DFT results

[r²SCAN] Sc₃MoN₄ (P2/c, No. 13): formation energy per atom = -1.8 eV/atom
[r²SCAN] Rh₂InP (Pmmn, No. 59): G-modulus = 67 GPa, E = 177 GPa
[HSE] AlTeI (Pnma, No. 62): computed Eg^dir = 2.32 eV
[r²SCAN] CaB₂O₄(II): high-frequency relative permittivity = 2.76, frequency of the lowest Γ-point optical mode = 74 cm⁻¹, ω_max(Γ) with LO–TO splitting = 1458 cm⁻¹
[anisotropic Eliashberg theory in r2SCAN] Ti₂InB₂ (P6̄m2, No. 187): Tc within anisotropic Migdal-Eliashberg theory at the r2SCAN level = 0.0 K
[r²SCAN] PbTa₂O₆ (R3̄m, No. 166): formation energy per atom = -2.8 eV/atom
[r²SCAN] CoAlSi₆(101̄1) surface (R3̄, No. 148), spin-restricted: workfunction = 4.5 eV
[r²SCAN] BiVO4 (Pnc2): average volume per atom = 13 Å^3/atom [measured: BiVO4 (Pbcn): volume 13.51 Å³/atom (diffraction)]
[perturbation theory (r2SCAN)] LiInSb4 (Pnma), temperature: 600, bands: hse06, carriers: electrons, doping: 19: ε_inf specified in the AMSET settings = 13.9
[the Bethe-Salpeter equation (on r2SCAN's bands)] RbKNaAlH2F4 (P42/mmc): BSE binding energy of the lowest singlet exciton = 1.401 eV, energy of the first non-dark singlet exciton relative to the lowest singlet = 0.000 meV, singlet–triplet energy gap ΔEST = 947.2 meV
[r2SCAN+D4] GeTe (P6₃mc, No. 186): formation energy per atom = 0.0 eV/atom [measured: GeTe (R3m): formation enthalpy -33.4 kJ/mol (298 K)]
[r2SCAN+rVV10] LaBN₂(111) surface (Cmc2₁, No. 36): surface energy per unit area = 1.3 J m-2
[r²SCAN] GaAsO4 (Cmmm), (010) surface: ionization potential (IP) = 8.0 eV
[isotropic Eliashberg theory in r2SCAN] Zr3ON3 (I-43m), spin-orbit: if heavy: superconducting transition temperature from isotropic Eliashberg theory = 8.5 K
[r²SCAN] Na₂Co₂GeO₆ (C2/m, No. 12): computed E_gap = 2.2 eV
[r2SCAN+U] AlTi(BO₃)₂ (R3̄, No. 148): Debye-averaged speed of sound = 5.97 km/s, maximum sound velocity over all directions = 11.24 km/s, speed of the slowest acoustic mode in its slowest direction = 4.31 km/s, acoustic impedance Z (polycrystal) = 36.0 MRayl, minimum lattice thermal conductivity at 300 K (Cahill model) = 1.72 W/m-K
[r²SCAN] Hf2Ta2CN3 (R-3m): net magnetization = 0.0 μ_B/atom
[GGA-PBEsol] Co3Mn3Ge2Te4 (P-6m2) (remark: the magnetic order is undecided): net magnetization = 0.1 μ_B/atom
[Meep, on r2SCAN with the gap of HSE06] AgCuGeSe3 (Cc): extinction ratio of the wire-grid polariser at a wavelength of 365 nm = 17.5 dB, pass-axis transmittance of the wire grid at 365 nm = 71 %
[isotropic Eliashberg theory in r2SCAN] Sm3Bi4 (P4/nmm): Tc obtained from the isotropic Eliashberg equations with the r²SCAN functional = 5.4 K
[r2SCAN+rVV10] LiThSb2 (P4/nmm), (103) surface: surface energy per unit area = 1.0 J m-2
[G0W0@r2SCAN, before the exciton] LaGaN₂ (P2₁/c, No. 14): computed G₀W₀ quasiparticle gap (excitonic effects neglected) = 3.90 eV
[r²SCAN] NaLi₂Sn (Fm3̄m, No. 225): optical transmission window width above the lowest-energy plasmon = 0.60 eV, width of the spectral range with hyperbolic behavior = 0.00 eV, chroma in the L*a*b* color space = 40, L* = 40, a* (redness/greenness) = 19, b* (yellowness/blueness) = -36
[r²SCAN] Hf₂Zr₂Os₂PdPtSb₄(010) surface (Pmm2, No. 25): surface energy per unit area = 1.7 J m-2